Calculations on WMoS4 in P-6m2 (-3% uniaxial strain along [11-20]) with GFN1-xTB (tight binding) (remark: doubtful: it relaxed to a cell whose proportions differ from the given one's by over 8%) yield a computed minimum direct energy gap of 1.258 eV. Experimentally, unstrained WMoS4 (alloy, P63/mmc) has a smallest direct gap of 1.92 eV (80 K, reflectance).

With PET-OMat-S (machine-learned potential), we obtain for PbAl₄Sb₄S in R3m a lowest optical-branch frequency at the BZ center (negative for an imaginary mode) of 19.76 cm^-1.

With rVV10, we obtain for Pb₄S₃O in Pm a highest Gamma-point phonon wavenumber of the calculated cell of 316.5 cm^-1.

With PET-MAD-S 1.6 (machine-learned potential), we obtain for Ag₂CuAl₃ in P3m1 an elastic tensor component C44 of 28.79 GPa, a ν (Hill average) of 0.347, a polycrystalline longitudinal sound velocity of 4.622 km s⁻¹, a transverse elastic wave velocity in the polycrystal of 2.238 km s⁻¹ and a Debye temperature from elastic wave velocities of 300.1 K.

Calculations on Ni₃IrCo₄ in C222 with r2SCAN yield a calculated density of 11.14 g cm⁻³, an average nearest-neighbor distance ⟨d_NN⟩ of 2.488 Å, an a of 5.099 Å, a lattice constant b of 6.930 Å, a lattice constant c of 5.097 Å and an average distance from Ir to its 12 nearest neighbors of 2.529 Å.

Calculations on SbSeCl in Cmc2₁ with rVV10 yield a computed energy band gap of 0.77 eV.

Calculations on Cs₂TlInI₄ in P2/m with PBEsol yield a Voigt–Reuss–Hill shear modulus of 5.41 GPa, a Hill-averaged Young's modulus of 14.36 GPa, a ν (Hill average) of 0.326, a polycrystalline longitudinal sound velocity of 2.095 km s⁻¹ and a transverse elastic wave velocity in the polycrystal of 1.065 km s⁻¹.

With HSE06, we obtain for NaNiCl3 in R-3 a computed energy band gap of 4.42 eV.

With PBEsol, we obtain for V₄GaGe in P4/mmm ((001) biaxial strain, ε_∥ = +2%, ε_⊥ = 0) a lowest optical-branch frequency at the BZ center (negative for an imaginary mode) of 128.1 cm^-1.

Calculations on GaAlP₂ in P3m1 (sheared by +3.6% between the [1-100] and [0001] axes) with r2SCAN yield a lowest optical-branch frequency at the BZ center (negative for an imaginary mode) of 96.83 cm^-1, a lattice thermal conductivity at 300 K, averaged over x, y and z of 55.71 W m-1 K-1, a phonon thermal conductivity perpendicular to the c-axis at 300 K of 60.55 W m-1 K-1, a c-axis phonon thermal conductivity κ_ph at T = 300 K of 46.02 W m-1 K-1 and a mean κ_lat of the monoisotopic crystal at T = 300 K of 57.03 W m-1 K-1.

Calculations on Si₇C in Pm with HSE06 (remark: without LO-TO splitting) yield a maximum zone-center phonon frequency (no LO-TO splitting) of 720 cm^-1.

With HSE06, we obtain for Mg₆Ga₃Si₂Ge in C2 a computed energy band gap of 0.00 eV.

With HSE06, we obtain for HfGeO₄ in I-4m2 (at the lattice parameters of HfSnO₄) a computed minimum direct energy gap of 3.901 eV.

With r2SCAN, we obtain for SrHfP₂O₈ in C2/m an a of 8.317 Å, a lattice constant b of 5.319 Å, a lattice constant c of 7.528 Å, a calculated density of 4.552 g cm⁻³, an average nearest-neighbor distance ⟨d_NN⟩ of 1.660 Å and a β (conventional cell) of 92.36 °.

With r2SCAN, we obtain for BeSe in P4₂/mnm an enthalpy of formation of -0.88 eV per atom.

Calculations on Ba₃PtO₄ in I4/mmm with RS-DDH yield a computed minimum direct energy gap of 3.382 eV.

With PBEsol, we obtain for Sn₆STe₅ in P-3m1 (under 3 GPa) a computed energy band gap of 0.00 eV.

Calculations on MgCdZn₃S₅ in R3m with PBEsol yield a lowest optical-branch frequency at the BZ center (negative for an imaginary mode) of 33.34 cm^-1, an average high-frequency dielectric constant of 5.709, a phonon thermal conductivity perpendicular to the c-axis at 300 K of 11.15 W m-1 K-1, a mean κ_lat of the monoisotopic crystal at T = 300 K of 9.301 W m-1 K-1 and a n_∞ (orientational average) of 2.389.

With r2SCAN, we obtain for Sr₂PtZn in R3m a ρ_ph(300 K) in the ab plane of 13.93 μΩ cm, a c-axis resistivity due to electron-phonon scattering at 300 K of 18.06 μΩ cm, a dimensionless electron–phonon coupling λ_el-ph of 0.199 and an electronic mean free path ℓ at 300 K of 14.77 nm.

Calculations on Ba3B2Ti3O12 in P-62m (+1.6% biaxial strain in the (0001) plane) with MGGAC yield a computed minimum direct energy gap of 3.275 eV.

With LDA, we obtain for Zr3NiIn2 in P-3m1 a DOS within ~0.2 eV of E_F of 1.058 states/eV per atom and a maximum local spin moment of 0.000 μB.

With PBEsol, we obtain for Cs₂Hg₃Ti₂S₈ in P-1 an enthalpy of formation of -0.90 eV per atom.

With HSE06, we obtain for TiFeNiSi2 in I-4m2 an atomic volume of 12.6 Å³/atom.

Calculations on Sr₂LaFeO₆ in Fm-3m (at the lattice parameters of Ba₂LaFeO₆) with PBEsol yield a computed energy band gap of 0.40 eV.

With vdW-DF-cx, we obtain for Cu₂ZnI₄ in I-42m an atomic volume of 31.3 Å³/atom.

With LDA, we obtain for SrMg2H6 in P-31m an elastic tensor component C33 of 56.86 GPa, an elastic tensor component C44 of 26.18 GPa, a ν (Hill average) of 0.274, a polycrystalline longitudinal sound velocity of 5.702 km s⁻¹, a transverse elastic wave velocity in the polycrystal of 3.180 km s⁻¹ and a Debye temperature from elastic wave velocities of 456.2 K.

With PBEsol, we obtain for Ag₅In in P-62m a DOS within ~0.2 eV of E_F of 0.282 states/eV per atom, a Voigt–Reuss–Hill shear modulus of 30.13 GPa, a Hill-averaged Young's modulus of 82.84 GPa, an elastic tensor component C11 of 154.1 GPa, an elastic tensor component C12 of 101.3 GPa and an elastic tensor component C13 of 75.46 GPa.

With LDA, we obtain for NaSr2AcTe2Se2 in P2/m an atomic volume of 31.7 Å³/atom.

Calculations on In₃NPAs in Cm with HSE06 yield a computed energy band gap of 0.00 eV.

Calculations on CSi9 in I-4 with r2SCAN (remark: doubtful) yield an electron effective mass m* of 0.27 m_0.

With HSE06, we obtain for CdHgS2 in Cm an average nearest-neighbor distance at the 4-coordinate Cd site of 2.549 Å.

With r²SCAN+D3(BJ), we obtain for Pt₂ZrTiS₄Se₄ in C2/m an electron effective mass m* of 0.48 m_0.